{"formula": "ordered In0.75Ga0.25Se", "sg": "Cm", "xc": "rev-vdW-DF2", "cell volume per atom [Å3/atom]": 28.6}
{"formula": "Bi1 Ge2 Sb1 Te6", "sg": "Cm", "xc": "PET-OMat-S (machine-learned potential)", "cell volume per atom [Å3/atom]": 31.9}
{"formula": "Cu2 In1 Te4 Tl1", "sg": "C2", "xc": "DFT-PBEsol", "cell volume per atom [Å3/atom]": 30.2}
{"formula": "Cs2ThI6", "sg": "Fm-3m", "xc": "BEEF-vdW", "cell volume per atom [Å3/atom]": 53.9}
{"formula": "Al4 Ga1 Pt1", "sg": "P4/mmm", "xc": "r2SCAN-L", "cell volume per atom [Å3/atom]": 17.6}
{"formula": "YClBr2", "sg": "C2/m", "xc": "r2SCAN+D3(BJ)", "cell volume per atom [Å3/atom]": 33.6}
{"formula": "Ba1 Mn1 P2 Rh1", "sg": "F222", "xc": "PET-OMat-S (machine-learned potential)", "cell volume per atom [Å3/atom]": 19.6}
{"formula": "Ba1 Ca2 O3", "sg": "P-3m1", "xc": "DFT-r2SCAN", "cell volume per atom [Å3/atom]": 16.1}
{"formula": "Mg2GeO4", "sg": "Fd-3m", "xc": "r2SCAN+D3(BJ)", "cell volume per atom [Å3/atom]": 9.9, "measured": "volume = 10.01 Å³/atom (diffraction)"}
{"formula": "Cl5 F1 Tl2 V1", "sg": "I4mm", "xc": "DFT-PBEsol", "cell volume per atom [Å3/atom]": 23.9}
{"formula": "C6 Ge2 Si3 Sn1", "sg": "P1", "xc": "DFT-r2SCAN", "cell volume per atom [Å3/atom]": 12.2}
{"formula": "Pt1 Se6 Sn1 Ti1", "sg": "P312", "xc": "rVV10", "cell volume per atom [Å3/atom]": 24.5}
{"formula": "Cu1 Sr1 Zn1", "sg": "P-62m", "xc": "r2SCAN+D3(BJ)", "cell volume per atom [Å3/atom]": 21.6}
{"formula": "As1 Au1 Ba2", "sg": "Immm", "xc": "DFT-r2SCAN", "cell volume per atom [Å3/atom]": 31.7}
{"formula": "awaruite (Ni3Fe)", "xc": "DFT-r2SCAN", "cell volume per atom [Å3/atom]": 10.8, "measured": "volume = 11.14 Å³/atom (diffraction)"}
{"formula": "Ba6 Ge1 O2 Sn1", "sg": "Fm-3m", "xc": "DFT-PBEsol", "cell volume per atom [Å3/atom]": 31.1}
{"formula": "Mg2Ag2BiSb", "sg": "Imma", "xc": "r2SCAN+D3(BJ)", "cell volume per atom [Å3/atom]": 22.3}
{"formula": "Au4 Ni1 Y5", "sg": "P4/mmm", "xc": "r2SCAN+rVV10", "cell volume per atom [Å3/atom]": 22.0}
{"formula": "Fe2Co3Pd3", "sg": "P-1", "xc": "DFT-PBEsol", "cell volume per atom [Å3/atom]": 12.4}
{"formula": "Cd5 S1 Se2 Te2", "sg": "C2/m", "xc": "DFT-PBEsol", "cell volume per atom [Å3/atom]": 23.6}
{"formula": "Al1 Cu4", "sg": "I4/m", "xc": "DFT-r2SCAN", "cell volume per atom [Å3/atom]": 11.9}
{"formula": "Ag4 Cu3 Pt2", "sg": "Fmm2", "xc": "DFT-PBEsol", "cell volume per atom [Å3/atom]": 14.6}
{"formula": "Ag4 Cu2 Fr2 S3 Te1", "sg": "Cm", "xc": "DFT-PBEsol", "cell volume per atom [Å3/atom]": 31.3}
{"formula": "Rh1 Ta1", "sg": "Pmma", "xc": "DFT-r2SCAN", "cell volume per atom [Å3/atom]": 15.6}
{"formula": "Ag1 Ca1 Ga4", "sg": "C2/m", "xc": "DFT-PBEsol", "cell volume per atom [Å3/atom]": 19.3}
{"formula": "Mo1 Nb1 Se6 W1", "sg": "Cm", "xc": "r2SCAN+D3(BJ)-ATM", "cell volume per atom [Å3/atom]": 21.1}
{"formula": "Co5 Rh3", "sg": "P2/m", "xc": "DFT-PBEsol", "cell volume per atom [Å3/atom]": 11.8}
{"formula": "Au5 Mg2 Pd5", "sg": "C2/m", "xc": "DFT-r2SCAN", "cell volume per atom [Å3/atom]": 16.1}
{"formula": "Hf2ZrN", "sg": "Pnna", "xc": "DFT-PBEsol", "cell volume per atom [Å3/atom]": 17.3}
{"formula": "As2 Au2 Ba1 Sr1", "sg": "I-4m2", "xc": "PET-MAD-S 1.6 (machine-learned potential)", "cell volume per atom [Å3/atom]": 26.4}
{"formula": "Cu7 Nb6", "sg": "R-3m", "xc": "DFT-PBEsol", "cell volume per atom [Å3/atom]": 14.1}
{"formula": "Ag3 Al2 Au8", "sg": "Cmmm", "xc": "DFT-PBEsol", "cell volume per atom [Å3/atom]": 17.9}